DFT results

With PET-OMat, harmonic, on a structure that the potential relaxed and DFT didn't, we obtain for FeCoAu2 in #99 a MLIP-predicted lowest ω_opt(Γ) (< 0 if imaginary) of 1 1/cm, a highest Γ-point phonon frequency without LO-TO splitting (machine-learning potential) of 282 1/cm, a minimum phonon frequency over cell-doubling q-points with a machine-learned interatomic potential (negative values denote imaginary frequencies) of 1 1/cm, a MLIP minimum phonon frequency ω_min (negative if imaginary, otherwise 0) of 0 1/cm, a highest phonon wavenumber calculated with a machine-learning force field of 298 1/cm and an average phonon frequency from a machine-learning interatomic potential of 140 1/cm. Calculations on LiHoCdP2 in P3m1 with PET-OMat, harmonic, on a structure that the potential relaxed and DFT didn't yield a MLIP-predicted lowest ω_opt(Γ) (< 0 if imaginary) of 79 1/cm, a highest Γ-point phonon frequency without LO-TO splitting (machine-learning potential) of 354 1/cm, a minimum phonon frequency over cell-doubling q-points with a machine-learned interatomic potential (negative values denote imaginary frequencies) of 48 1/cm, a MLIP minimum phonon frequency ω_min (negative if imaginary, otherwise 0) of 0 1/cm, a highest phonon wavenumber calculated with a machine-learning force field of 369 1/cm and an average phonon frequency from a machine-learning interatomic potential of 199 1/cm. With PET-MAD, harmonic, on a structure that the potential relaxed and DFT didn't, we obtain for CuAuCdO in #129 a MLIP-predicted lowest ω_opt(Γ) (< 0 if imaginary) of 6 1/cm, a highest Γ-point phonon frequency without LO-TO splitting (machine-learning potential) of 429 1/cm, a minimum phonon frequency over cell-doubling q-points with a machine-learned interatomic potential (negative values denote imaginary frequencies) of -23 1/cm, a MLIP minimum phonon frequency ω_min (negative if imaginary, otherwise 0) of -23 1/cm and a highest phonon wavenumber calculated with a machine-learning force field of 488 1/cm. Calculations on Zr2GeO2 in #51 with PET-MAD, harmonic, on a structure that the potential relaxed and DFT didn't yield a MLIP-predicted lowest ω_opt(Γ) (< 0 if imaginary) of -54 1/cm, a highest Γ-point phonon frequency without LO-TO splitting (machine-learning potential) of 676 1/cm, a minimum phonon frequency over cell-doubling q-points with a machine-learned interatomic potential (negative values denote imaginary frequencies) of -54 1/cm, a MLIP minimum phonon frequency ω_min (negative if imaginary, otherwise 0) of -54 1/cm and a highest phonon wavenumber calculated with a machine-learning force field of 807 1/cm. With PET-MAD, harmonic, on a structure that the potential relaxed and DFT didn't, we obtain for Ti3AlP4 in #156 a MLIP-predicted lowest ω_opt(Γ) (< 0 if imaginary) of 13 1/cm, a highest Γ-point phonon frequency without LO-TO splitting (machine-learning potential) of 533 1/cm, a minimum phonon frequency over cell-doubling q-points with a machine-learned interatomic potential (negative values denote imaginary frequencies) of 5 1/cm, a MLIP minimum phonon frequency ω_min (negative if imaginary, otherwise 0) of 0 1/cm, a highest phonon wavenumber calculated with a machine-learning force field of 533 1/cm and an average phonon frequency from a machine-learning interatomic potential of 278 1/cm. With a learned potential, harmonic, on a structure that the potential relaxed and DFT didn't, we obtain for CsFeO2 in #33 a MLIP-predicted lowest ω_opt(Γ) (< 0 if imaginary) of -10 1/cm, a highest Γ-point phonon frequency without LO-TO splitting (machine-learning potential) of 817 1/cm, a minimum phonon frequency over cell-doubling q-points with a machine-learned interatomic potential (negative values denote imaginary frequencies) of 29 1/cm and a highest phonon wavenumber calculated with a machine-learning force field of 818 1/cm. With PET-MAD, harmonic, on a structure that the potential relaxed and DFT didn't, we obtain for Al2C in #14 a MLIP-predicted lowest ω_opt(Γ) (< 0 if imaginary) of 33 1/cm, a highest Γ-point phonon frequency without LO-TO splitting (machine-learning potential) of 876 1/cm, a minimum phonon frequency over cell-doubling q-points with a machine-learned interatomic potential (negative values denote imaginary frequencies) of -23 1/cm, a MLIP minimum phonon frequency ω_min (negative if imaginary, otherwise 0) of -23 1/cm and a highest phonon wavenumber calculated with a machine-learning force field of 876 1/cm. With a learned potential, harmonic, on a structure that the potential relaxed and DFT didn't, we obtain for CoPd5Ge2Si in #38 a MLIP-predicted lowest ω_opt(Γ) (< 0 if imaginary) of 72 1/cm, a highest Γ-point phonon frequency without LO-TO splitting (machine-learning potential) of 377 1/cm, a minimum phonon frequency over cell-doubling q-points with a machine-learned interatomic potential (negative values denote imaginary frequencies) of -50 1/cm, a MLIP minimum phonon frequency ω_min (negative if imaginary, otherwise 0) of -50 1/cm and a highest phonon wavenumber calculated with a machine-learning force field of 433 1/cm. Calculations on Mg2ZrO3 in #115 with PET-MAD, harmonic, on a structure that the potential relaxed and DFT didn't yield a MLIP-predicted lowest ω_opt(Γ) (< 0 if imaginary) of 18 1/cm, a highest Γ-point phonon frequency without LO-TO splitting (machine-learning potential) of 751 1/cm, a minimum phonon frequency over cell-doubling q-points with a machine-learned interatomic potential (negative values denote imaginary frequencies) of -153 1/cm, a MLIP minimum phonon frequency ω_min (negative if imaginary, otherwise 0) of -153 1/cm and a highest phonon wavenumber calculated with a machine-learning force field of 751 1/cm. Calculations on CaF2 (calcium fluoride) in #191 with a learned potential, harmonic, on a structure that the potential relaxed and DFT didn't yield a MLIP-predicted lowest ω_opt(Γ) (< 0 if imaginary) of 40 1/cm, a highest Γ-point phonon frequency without LO-TO splitting (machine-learning potential) of 424 1/cm, a minimum phonon frequency over cell-doubling q-points with a machine-learned interatomic potential (negative values denote imaginary frequencies) of 27 1/cm, a MLIP minimum phonon frequency ω_min (negative if imaginary, otherwise 0) of 0 1/cm, a highest phonon wavenumber calculated with a machine-learning force field of 492 1/cm and an average phonon frequency from a machine-learning interatomic potential of 249 1/cm. Experiment gives CaF2 (fluorite, Fm-3m) a highest zone-centre phonon of 323 cm⁻¹ (single crystal, 300 K, Raman spectroscopy). Calculations on Sc3NbN4 in #194 with PET-MAD, harmonic, on a structure that the potential relaxed and DFT didn't yield a MLIP-predicted lowest ω_opt(Γ) (< 0 if imaginary) of 84 1/cm, a highest Γ-point phonon frequency without LO-TO splitting (machine-learning potential) of 682 1/cm, a minimum phonon frequency over cell-doubling q-points with a machine-learned interatomic potential (negative values denote imaginary frequencies) of 45 1/cm, a MLIP minimum phonon frequency ω_min (negative if imaginary, otherwise 0) of 0 1/cm, a highest phonon wavenumber calculated with a machine-learning force field of 682 1/cm and an average phonon frequency from a machine-learning interatomic potential of 391 1/cm. With PET-OMat, harmonic, on a structure that the potential relaxed and DFT didn't, we obtain for Sc2HfSi in #86 a MLIP-predicted lowest ω_opt(Γ) (< 0 if imaginary) of -6 1/cm, a highest Γ-point phonon frequency without LO-TO splitting (machine-learning potential) of 314 1/cm, a minimum phonon frequency over cell-doubling q-points with a machine-learned interatomic potential (negative values denote imaginary frequencies) of 12 1/cm, a MLIP minimum phonon frequency ω_min (negative if imaginary, otherwise 0) of -6 1/cm and a highest phonon wavenumber calculated with a machine-learning force field of 315 1/cm. Calculations on CuZr2N3 in Immm with PET-MAD, harmonic, on a structure that the potential relaxed and DFT didn't yield a MLIP-predicted lowest ω_opt(Γ) (< 0 if imaginary) of 41 1/cm, a highest Γ-point phonon frequency without LO-TO splitting (machine-learning potential) of 673 1/cm, a minimum phonon frequency over cell-doubling q-points with a machine-learned interatomic potential (negative values denote imaginary frequencies) of -17 1/cm, a MLIP minimum phonon frequency ω_min (negative if imaginary, otherwise 0) of -46 1/cm and a highest phonon wavenumber calculated with a machine-learning force field of 778 1/cm. With PET-OMat, harmonic, on a structure that the potential relaxed and DFT didn't, we obtain for Y2AgNiO5 in Immm a MLIP-predicted lowest ω_opt(Γ) (< 0 if imaginary) of 78 1/cm, a highest Γ-point phonon frequency without LO-TO splitting (machine-learning potential) of 608 1/cm, a minimum phonon frequency over cell-doubling q-points with a machine-learned interatomic potential (negative values denote imaginary frequencies) of -35 1/cm, a MLIP minimum phonon frequency ω_min (negative if imaginary, otherwise 0) of -35 1/cm and a highest phonon wavenumber calculated with a machine-learning force field of 611 1/cm. Calculations on VWSn2 in #51 with PET-OMat, harmonic, on a structure that the potential relaxed and DFT didn't yield a MLIP-predicted lowest ω_opt(Γ) (< 0 if imaginary) of -11 1/cm, a highest Γ-point phonon frequency without LO-TO splitting (machine-learning potential) of 293 1/cm, a minimum phonon frequency over cell-doubling q-points with a machine-learned interatomic potential (negative values denote imaginary frequencies) of -11 1/cm, a MLIP minimum phonon frequency ω_min (negative if imaginary, otherwise 0) of -11 1/cm and a highest phonon wavenumber calculated with a machine-learning force field of 293 1/cm. With PET-MAD, harmonic, on a structure that the potential relaxed and DFT didn't, we obtain for RbAgSnBi2 in #164 a MLIP-predicted lowest ω_opt(Γ) (< 0 if imaginary) of 3 1/cm, a highest Γ-point phonon frequency without LO-TO splitting (machine-learning potential) of 159 1/cm, a minimum phonon frequency over cell-doubling q-points with a machine-learned interatomic potential (negative values denote imaginary frequencies) of -20 1/cm, a MLIP minimum phonon frequency ω_min (negative if imaginary, otherwise 0) of -20 1/cm and a highest phonon wavenumber calculated with a machine-learning force field of 172 1/cm. Calculations on LuGa3O6 in #137 with PET-MAD, harmonic, on a structure that the potential relaxed and DFT didn't yield a MLIP-predicted lowest ω_opt(Γ) (< 0 if imaginary) of -69 1/cm, a highest Γ-point phonon frequency without LO-TO splitting (machine-learning potential) of 694 1/cm, a minimum phonon frequency over cell-doubling q-points with a machine-learned interatomic potential (negative values denote imaginary frequencies) of -47 1/cm, a MLIP minimum phonon frequency ω_min (negative if imaginary, otherwise 0) of -69 1/cm and a highest phonon wavenumber calculated with a machine-learning force field of 724 1/cm. With PET-MAD, harmonic, on a structure that the potential relaxed and DFT didn't, we obtain for La2Zn2S5 in #62 a MLIP-predicted lowest ω_opt(Γ) (< 0 if imaginary) of 37 1/cm, a highest Γ-point phonon frequency without LO-TO splitting (machine-learning potential) of 366 1/cm, a minimum phonon frequency over cell-doubling q-points with a machine-learned interatomic potential (negative values denote imaginary frequencies) of 21 1/cm, a MLIP minimum phonon frequency ω_min (negative if imaginary, otherwise 0) of 0 1/cm, a highest phonon wavenumber calculated with a machine-learning force field of 367 1/cm and an average phonon frequency from a machine-learning interatomic potential of 179 1/cm. With PET-MAD, harmonic, on a structure that the potential relaxed and DFT didn't, we obtain for SrSc2SiO6 in P21/c a MLIP-predicted lowest ω_opt(Γ) (< 0 if imaginary) of 91 1/cm, a highest Γ-point phonon frequency without LO-TO splitting (machine-learning potential) of 945 1/cm, a minimum phonon frequency over cell-doubling q-points with a machine-learned interatomic potential (negative values denote imaginary frequencies) of 55 1/cm, a MLIP minimum phonon frequency ω_min (negative if imaginary, otherwise 0) of 0 1/cm, a highest phonon wavenumber calculated with a machine-learning force field of 984 1/cm and an average phonon frequency from a machine-learning interatomic potential of 399 1/cm. Calculations on Tl2Sb2TeS3 in #2 with a learned potential, harmonic, on a structure that the potential relaxed and DFT didn't yield a MLIP-predicted lowest ω_opt(Γ) (< 0 if imaginary) of 10 1/cm, a highest Γ-point phonon frequency without LO-TO splitting (machine-learning potential) of 367 1/cm, a minimum phonon frequency over cell-doubling q-points with a machine-learned interatomic potential (negative values denote imaginary frequencies) of 8 1/cm, a MLIP minimum phonon frequency ω_min (negative if imaginary, otherwise 0) of 0 1/cm, a highest phonon wavenumber calculated with a machine-learning force field of 373 1/cm and an average phonon frequency from a machine-learning interatomic potential of 122 1/cm. With PET-OMat, harmonic, on a structure that the potential relaxed and DFT didn't, we obtain for FeReF7 in #2 a MLIP-predicted lowest ω_opt(Γ) (< 0 if imaginary) of 8 1/cm, a highest Γ-point phonon frequency without LO-TO splitting (machine-learning potential) of 707 1/cm, a minimum phonon frequency over cell-doubling q-points with a machine-learned interatomic potential (negative values denote imaginary frequencies) of -1 1/cm and a highest phonon wavenumber calculated with a machine-learning force field of 712 1/cm. Calculations on Ti2CO2 in #31 with PET-MAD, harmonic, on a structure that the potential relaxed and DFT didn't yield a MLIP-predicted lowest ω_opt(Γ) (< 0 if imaginary) of -125 1/cm, a highest Γ-point phonon frequency without LO-TO splitting (machine-learning potential) of 850 1/cm, a minimum phonon frequency over cell-doubling q-points with a machine-learned interatomic potential (negative values denote imaginary frequencies) of -125 1/cm, a MLIP minimum phonon frequency ω_min (negative if imaginary, otherwise 0) of -125 1/cm and a highest phonon wavenumber calculated with a machine-learning force field of 850 1/cm. Calculations on CuNbO4 in #140 with PET-MAD, harmonic, on a structure that the potential relaxed and DFT didn't yield a MLIP-predicted lowest ω_opt(Γ) (< 0 if imaginary) of 146 1/cm, a highest Γ-point phonon frequency without LO-TO splitting (machine-learning potential) of 727 1/cm, a minimum phonon frequency over cell-doubling q-points with a machine-learned interatomic potential (negative values denote imaginary frequencies) of 88 1/cm, a MLIP minimum phonon frequency ω_min (negative if imaginary, otherwise 0) of 0 1/cm, a highest phonon wavenumber calculated with a machine-learning force field of 763 1/cm and an average phonon frequency from a machine-learning interatomic potential of 394 1/cm. With PET-MAD, harmonic, on a structure that the potential relaxed and DFT didn't, we obtain for SrScO2 in #11 a MLIP-predicted lowest ω_opt(Γ) (< 0 if imaginary) of 15 1/cm, a highest Γ-point phonon frequency without LO-TO splitting (machine-learning potential) of 646 1/cm, a minimum phonon frequency over cell-doubling q-points with a machine-learned interatomic potential (negative values denote imaginary frequencies) of 6 1/cm, a MLIP minimum phonon frequency ω_min (negative if imaginary, otherwise 0) of 0 1/cm, a highest phonon wavenumber calculated with a machine-learning force field of 662 1/cm and an average phonon frequency from a machine-learning interatomic potential of 297 1/cm. With PET-MAD, harmonic, on a structure that the potential relaxed and DFT didn't, we obtain for Co2Sn2Ge in P-3m1 a MLIP-predicted lowest ω_opt(Γ) (< 0 if imaginary) of 12 1/cm, a highest Γ-point phonon frequency without LO-TO splitting (machine-learning potential) of 338 1/cm, a minimum phonon frequency over cell-doubling q-points with a machine-learned interatomic potential (negative values denote imaginary frequencies) of 4 1/cm, a MLIP minimum phonon frequency ω_min (negative if imaginary, otherwise 0) of 0 1/cm, a highest phonon wavenumber calculated with a machine-learning force field of 338 1/cm and an average phonon frequency from a machine-learning interatomic potential of 169 1/cm. Calculations on Sr3RhO5 in #127 with PET-OMat, harmonic, on a structure that the potential relaxed and DFT didn't yield a MLIP-predicted lowest ω_opt(Γ) (< 0 if imaginary) of 68 1/cm, a highest Γ-point phonon frequency without LO-TO splitting (machine-learning potential) of 664 1/cm, a minimum phonon frequency over cell-doubling q-points with a machine-learned interatomic potential (negative values denote imaginary frequencies) of 41 1/cm, a MLIP minimum phonon frequency ω_min (negative if imaginary, otherwise 0) of 0 1/cm, a highest phonon wavenumber calculated with a machine-learning force field of 664 1/cm and an average phonon frequency from a machine-learning interatomic potential of 258 1/cm. With PET-MAD, harmonic, on a structure that the potential relaxed and DFT didn't, we obtain for BeGa2Te2 in #156 a MLIP-predicted lowest ω_opt(Γ) (< 0 if imaginary) of -19 1/cm, a highest Γ-point phonon frequency without LO-TO splitting (machine-learning potential) of 496 1/cm, a minimum phonon frequency over cell-doubling q-points with a machine-learned interatomic potential (negative values denote imaginary frequencies) of -19 1/cm, a MLIP minimum phonon frequency ω_min (negative if imaginary, otherwise 0) of -19 1/cm and a highest phonon wavenumber calculated with a machine-learning force field of 505 1/cm. Calculations on La2NbAg in #129 with PET-OMat, harmonic, on a structure that the potential relaxed and DFT didn't yield a MLIP-predicted lowest ω_opt(Γ) (< 0 if imaginary) of 1 1/cm, a highest Γ-point phonon frequency without LO-TO splitting (machine-learning potential) of 253 1/cm, a minimum phonon frequency over cell-doubling q-points with a machine-learned interatomic potential (negative values denote imaginary frequencies) of -98 1/cm, a MLIP minimum phonon frequency ω_min (negative if imaginary, otherwise 0) of -98 1/cm and a highest phonon wavenumber calculated with a machine-learning force field of 253 1/cm. With PET-MAD, harmonic, on a structure that the potential relaxed and DFT didn't, we obtain for Y3CuAs2O2 in #62 a MLIP-predicted lowest ω_opt(Γ) (< 0 if imaginary) of 51 1/cm, a highest Γ-point phonon frequency without LO-TO splitting (machine-learning potential) of 554 1/cm, a minimum phonon frequency over cell-doubling q-points with a machine-learned interatomic potential (negative values denote imaginary frequencies) of 32 1/cm, a MLIP minimum phonon frequency ω_min (negative if imaginary, otherwise 0) of 0 1/cm, a highest phonon wavenumber calculated with a machine-learning force field of 564 1/cm and an average phonon frequency from a machine-learning interatomic potential of 220 1/cm. With PET-MAD, harmonic, on a structure that the potential relaxed and DFT didn't, we obtain for SrZn2MoN4 in #31 a MLIP-predicted lowest ω_opt(Γ) (< 0 if imaginary) of 94 1/cm, a highest Γ-point phonon frequency without LO-TO splitting (machine-learning potential) of 876 1/cm, a minimum phonon frequency over cell-doubling q-points with a machine-learned interatomic potential (negative values denote imaginary frequencies) of 60 1/cm, a MLIP minimum phonon frequency ω_min (negative if imaginary, otherwise 0) of 0 1/cm, a highest phonon wavenumber calculated with a machine-learning force field of 881 1/cm and an average phonon frequency from a machine-learning interatomic potential of 349 1/cm. With PET-MAD, harmonic, on a structure that the potential relaxed and DFT didn't, we obtain for La3As4 in P-1 a MLIP-predicted lowest ω_opt(Γ) (< 0 if imaginary) of 13 1/cm, a highest Γ-point phonon frequency without LO-TO splitting (machine-learning potential) of 270 1/cm, a minimum phonon frequency over cell-doubling q-points with a machine-learned interatomic potential (negative values denote imaginary frequencies) of -26 1/cm, a MLIP minimum phonon frequency ω_min (negative if imaginary, otherwise 0) of -26 1/cm and a highest phonon wavenumber calculated with a machine-learning force field of 271 1/cm. Calculations on In2MoO5 in #62 with PET-OMat, harmonic, on a structure that the potential relaxed and DFT didn't yield a MLIP-predicted lowest ω_opt(Γ) (< 0 if imaginary) of 46 1/cm, a highest Γ-point phonon frequency without LO-TO splitting (machine-learning potential) of 764 1/cm, a minimum phonon frequency over cell-doubling q-points with a machine-learned interatomic potential (negative values denote imaginary frequencies) of 28 1/cm, a MLIP minimum phonon frequency ω_min (negative if imaginary, otherwise 0) of 0 1/cm, a highest phonon wavenumber calculated with a machine-learning force field of 883 1/cm and an average phonon frequency from a machine-learning interatomic potential of 310 1/cm.